Calculated properties

## trigonal InGaSe2 [P3m1, #156], Sn_Ga (site 2 of 4), with 25% tin
rVV10 results
calculated energy of the lowest unoccupied state relative to the highest occupied state: 0.000 eV

## rhombohedral Sn4C3Ge(11-20) surface [R3m, #160], 7.5 Å slab
PBE+D3(BJ) results
E_vac − E_VBM: 4.7 eV

## hexagonal Sn3Ge3P7N [P-6, #174]
DFT (PBEsol) results
crystal density: 3.818 g/cm3
mean nearest-neighbour (NN) spacing: 2.252 angstrom
a-axis length: 10.34 angstrom
c-axis lattice parameter: 3.783 angstrom
mean bond length at the N site for 3-fold coordination: 1.880 angstrom
mean bond length at the P site for 3-fold coordination: 2.439 angstrom

## tetragonal Pb4SnSe5 [I4/mmm, #139]
HSE06 hybrid DFT results
remark: doubtful: the step to a band edge, which was taken from another method's bands, may not hold here
calculated band-gap energy: 0.2 eV

## TiSi2-type TiGe2(010) surface, 10.8 Å slab
WC results
remark: doubtful: it includes the strain energy of another functional's geometry
surface energy: 1.5 J/m^2

## lautite (CuAsS) [Pnma, #62], (010) surface plane, 7.7 Å slab
vdW-DF-C09 results
remark: doubtful: it includes the strain energy of another functional's geometry
surface energy: 0.7 J/m^2

## orthorhombic InGaAsSb(100) surface [Pmm2, #25], 6.6 Å slab
PET-MAD-S 1.6 (machine-learned potential) results
surface energy: 0.5 J/m^2

## zinc-blende CdSe [F-43m, #216]
DFT (PBE) results
cell volume per atom: 30 Å3/atom
experiment: CdSe (P63mc): volume = 28.05 Å³/atom (diffraction)

## zinc-blende GaN(110) surface, 9.5 Å slab
HSE06@PBE results
E_vac − E_VBM: 6.7 eV
experiment: GaN (P63mc): ionisation energy = 7.5 eV (p-type; sum of electron affinity and band gap)

## Rh(311) surface, 4.6 Å slab
BLYP results
work function Φ: 4.6 eV
experiment: Rh (Fm-3m): work function = 4.72 eV (thermionic)

## monoclinic MnRuP2(001) surface [P2_1/m, #11], 12.0 Å slab
DFT (PBEsol) results
remark: doubtful
surface energy: 2.4 J/m^2

## γ-SnF2 [P41212], (001) surface, 8.2 Å film
HSE06@PBE results
calculated band-gap energy: 4.6 eV

## orthorhombic Pb4SnSeTe2S2 [Imm2, #44]
DFT (PBE) results
remark: doubtful: the cell and its end members may not have kept one structure
enthalpy of mixing ΔH_mix from the Imm2 end members Pb4SnSeTe4 and Pb4SnSeS4: 35.03 meV per atom

## MnP-type NiSi(001) surface, 5.5 Å slab
DFT (PBEsol) results
work function Φ: 4.3 eV
experiment: NiSi (Pnma): work function = 4.84 eV (approximate value)

## SnGe2 [C2/m]
DFT (PBEsol) results
a-axis length: 13.95 angstrom
b lattice parameter: 4.218 angstrom
c-axis lattice parameter: 5.983 angstrom
crystal density: 5.504 g/cm3
mean nearest-neighbour (NN) spacing: 2.519 angstrom
conventional unit cell angle β: 115.1 deg

## monoclinic HfZrS2Te2 [Pm, #6], Vac_Hf^× (site 2 of 2), cell size N_atoms = 24
LAK results
average DOS within approximately ±0.4 eV of the Fermi level: 0.242 states/eV per atom